calcium cobalt fluoride CaCoF5 in C2/m, No. 12 by DFT-HSE06 -> calculated energy band gap 4.51 eV
MnTeI in Pmmn, No. 59 by DFT-HSE06 -> calculated energy band gap 0.00 eV
Lu2O2Se in P63/mmc, No. 194 by DFT-r2SCAN -> calculated energy band gap 2.46 eV
FeAlTeO6 in P-31c, No. 163 by DFT-HSE06 -> calculated energy band gap 3.47 eV
NaTl2Rh3O8 in R3m by DFT-HSE06 -> calculated energy band gap 0.69 eV
LiScPaSe4 in Imma by r2SCAN+rVV10 -> calculated energy band gap 0.38 eV
Ag3Ga3SiSe8 in P-4 by DFT-HSE06 -> calculated energy band gap 2.10 eV
rubidium potassium thallium iodide Rb2KTlI4 in P2/m, No. 10 by DFT-HSE06 -> calculated energy band gap 4.24 eV
manganese tin selenide MnSn3Se4 in Cmmm, No. 65 by DFT-HSE06 -> calculated energy band gap 0.00 eV
Y3PS6 in Cmc21, No. 36 by DFT-HSE06 -> calculated energy band gap 2.43 eV
ZnIn5Ga intermetallic in C2/c, No. 15 by DFT-r2SCAN -> calculated energy band gap 0.00 eV
niobium sulfide Nb7S12 in C2/m, No. 12 by DFT-HSE06 -> calculated energy band gap 0.00 eV
GdSiBr in P-3m1, No. 164 by DFT-HSE06 -> calculated energy band gap 0.00 eV
magnesium telluride MgTe in P63/mmc, No. 194 by DFT-HSE06 -> calculated energy band gap 1.56 eV; vs expt.: MgTe (F-43m): band gap = 3.5 eV (quoted in the Experimental column of Table 1)
francium magnesium vanadium fluoride FrMgVF6 in Imma, No. 74 by DFT-HSE06 -> calculated energy band gap 3.76 eV
Y6Si2TeSe3 in C2/m by DFT-HSE06 -> calculated energy band gap 0.00 eV
C20H8S2 in P21/c, No. 14 by DFT-HSE06 -> calculated energy band gap 2.44 eV
uranium iron silicide U3Fe2Si7 in Cmmm, No. 65 by DFT-r2SCAN -> calculated energy band gap 0.00 eV
cesium chromium vanadium oxide CsCrV2O7 in P2/c, No. 13 by DFT-HSE06 -> calculated energy band gap 3.13 eV
K2BaThS4 in P2/m by r2SCAN+rVV10 -> calculated energy band gap 2.65 eV
SrRhF5 in P21/c by DFT-HSE06 -> calculated energy band gap 3.81 eV
ordered HfTe0.5Se1.5 in P-3m1, No. 164 by DFT-HSE06 -> calculated energy band gap 0.53 eV
Sr2YAu2 intermetallic in P4/mbm, No. 127 by DFT-r2SCAN -> calculated energy band gap 0.00 eV
calcium cobalt vanadium oxide Ca2CoVO6 in P21/m, No. 11 by r2SCAN+U -> calculated energy band gap 1.47 eV
Pu2HCl3 in C2/m, No. 12 by DFT-HSE06 -> calculated energy band gap 0.23 eV
barium copper oxide BaCuO2 in Cmcm, No. 63 by DFT-HSE06 -> calculated energy band gap 3.05 eV
nickel phosphide Ni3P2 in C2/m, No. 12 by DFT-HSE06 -> calculated energy band gap 0.00 eV
sodium europium magnesium antimonide Na2EuMgSb2 in Pmc21, No. 26 by DFT-HSE06 -> calculated energy band gap 0.98 eV
Hf7Co3 in P63mc by DFT-r2SCAN -> calculated energy band gap 0.00 eV
troilite FeS by DFT-HSE06 -> calculated energy band gap 2.34 eV; vs expt.: band gap = 0.04 eV (hexagonal troilite)
Cu2InGa2 intermetallic in P63/mmc, No. 194 by DFT-r2SCAN -> calculated energy band gap 0.00 eV
CaMoO4 in I41/amd by DFT-HSE06 -> calculated energy band gap 5.28 eV; vs expt.: CaMoO4 (tetragonal scheelite, I41/a): band gap = 4.5 eV (single crystal, optical absorption)